crystal, space group, functional, shear modulus [GPa], Young's modulus E [GPa], Poisson coefficient, crystallographic density Dx [g cm⁻³], incompressibility K [GPa], elastic anisotropy index Aᵁ, measured
MgPdTeO6, P-31c, r²SCAN, 73.4, 186, 0.27, 5.83, 122, 0.71, -
La8SnBi4Te3, R-3m, r²SCAN+rVV10, 30.7, 77.7, 0.26, 7.19, 55.0, 2.0, -
MgZn2Sb2, P-3m1, r²SCAN, 17.9, 48.2, 0.35, 5.65, 53.0, 2.1, -
Ti2Ir2Au, P4/mbm, r²SCAN, 69.6, 188, 0.35, 14.1, 209, 0.82, -
La2CoTiO6, P21/c, r²SCAN+U, 74.3, 194, 0.30, 6.45, 164, 0.15, -
FrTiBr3, C2/m, r²SCAN+U+rVV10, 8.8, 22.7, 0.29, 5.13, 18.2, 1.3, -
C6H16Cl2N2O3, P2_1, r²SCAN+rVV10, 4.2, 11.8, 0.40, 1.39, 18.7, 1.1, -
Ba3In2Se6, C2/c, r²SCAN+rVV10, 16.2, 41.5, 0.28, 5.31, 30.9, 0.62, -
SrNi2Cu4, I4/mmm, r²SCAN, 42.6, 114, 0.33, 7.77, 113, 0.76, -
AgCu3F6, C2/m, r²SCAN, 13.8, 38.8, 0.41, 5.49, 49.7, 8.3, -
Y3Ag2Al4, C2/m, r²SCAN, 51.9, 128, 0.23, 5.06, 77.1, 0.24, -
Ca5AgO6, C2/m, r²SCAN, 63.4, 161, 0.27, 4.11, 113, 0.09, -
α-Mg2GeO4, -, r²SCAN, 74.5, 186, 0.25, 4.04, 121, 0.29, "shear modulus = 72 GPa (olivine, single crystal, 298 K, isotropic average), density = 4.029 g/cm³ (olivine, single crystal, 298 K), bulk modulus = 120 GPa (Brillouin spectroscopy)"
MgCrSn4, I4/mcm, r²SCAN, 26.3, 67.5, 0.28, 6.56, 51.9, 0.21, -
Co5Pt4, I4/mmm, r²SCAN, 89.3, 237, 0.33, 15.2, 227, 1.8, -
Ba7Al13, P-3m1, r²SCAN, 30.1, 72.0, 0.20, 3.99, 39.5, 0.07, "density = 3.87 g/cm³ (single crystal, measured density)"
In2S3, P21/m, r²SCAN, 10.2, 27.3, 0.34, 4.26, 24.8, 15, "In2S3 (I41/amd): bulk modulus = 63 GPa (powder, high-pressure X-ray diffraction); In2S3 (β, I41/amd): density = 4.613 g/cm³ (single crystal)"
Pb2Ni(PO4)2, P21/c, r²SCAN+U, 33.4, 86.4, 0.29, 6.34, 69.1, 0.19, -
SmTe2, P4/nmm, r²SCAN+rVV10, 28.7, 74.9, 0.30, 7.53, 63.6, 0.44, -
Zr2Ta3W, R-3m, r²SCAN, 44.8, 124, 0.38, 12.7, 169, 0.27, -
VCo4Al5, P4/mmm, r²SCAN, 117, 281, 0.20, 5.81, 154, 0.62, -
V4Mo4Cr, I4/mmm, r²SCAN, 88.8, 234, 0.32, 8.36, 211, 0.51, -
ZrSn3, Cmcm, r²SCAN, 42.2, 108, 0.27, 7.65, 79.3, 0.37, -
Cr2Rh2C, R-3m, r²SCAN, 145, 360, 0.24, 9.43, 233, 0.21, -
Mg2Cu, Fddd, r²SCAN, 32.7, 83.3, 0.28, 3.50, 61.7, 0.61, -
Hf2ZrN4, Cmcm, r²SCAN, 139, 351, 0.26, 9.99, 243, 0.81, -
BaLa2IrO6(O2), P2/m, r²SCAN, 53.8, 140, 0.31, 7.44, 119, 0.47, -
CsK4CuAs2, P63/mmc, r²SCAN+rVV10, 7.7, 20.2, 0.32, 3.08, 18.6, 3.0, -
CaCuP, P-6m2, r²SCAN, 51.8, 128, 0.24, 4.02, 78.5, 0.43, -
CaNi4O8, R-3m, r²SCAN+U, 59.2, 150, 0.27, 4.32, 99.0, 1.9, -
Ga2AlN3, Imm2, r²SCAN, 119, 297, 0.25, 5.22, 201, 1.1, -
PtCuAl3, P21/m, r²SCAN, 57.7, 151, 0.31, 7.36, 128, 0.43, -